DFT results

1. orthorhombic antimony sulfide (Pnma): PET-MAD-S 1.6+D3(BJ) (machine-learned potential) V/N 24.5 Å^3/atom; vs lab value: volume 24.30 Å³/atom (diffraction)
2. In2AlGaP4 (Pm): PET-OMAD-S (machine-learned potential) V/N 22.7 Å^3/atom
3. orthorhombic Ti2SnO6 (C222): SevenNet-l3i5 (machine-learned potential) V/N 21.6 Å^3/atom
4. rhombohedral ordered AlP0.75Sb0.25 (R3m): GFN1-xTB (tight binding) V/N 22.4 Å^3/atom
5. BeBr2 (Ibam): rev-vdW-DF2 V/N 26.0 Å^3/atom; vs lab value: volume 26.77 Å³/atom (diffraction)
6. trigonal MgCd2SeTe2 (P3m1): MACE-MPA-0 (machine-learned potential) V/N 33.6 Å^3/atom
7. AgCu (P3m1): PET-OMat-S (machine-learned potential) V/N 15.0 Å^3/atom
8. K2PbPBr (Cmmm): r²SCAN (remark: doubtful: the k-mesh, or the interpolation on it, may be too coarse) V/N 35.5 Å^3/atom
9. monoclinic Sc5InN6 (C2/m): PET-MAD-S 1.6 (machine-learned potential) V/N 11.5 Å^3/atom
10. triclinic Hf4AgZnAl2Ga4 (P-1): PBEsol V/N 16.7 Å^3/atom
11. monoclinic ordered AgAsS1.5Se1.5 (Cm): PBE V/N 24.2 Å^3/atom
12. trigonal AsSbCl3I3 (P3): MACE-MPA-0+D3(BJ) (machine-learned potential) V/N 36.0 Å^3/atom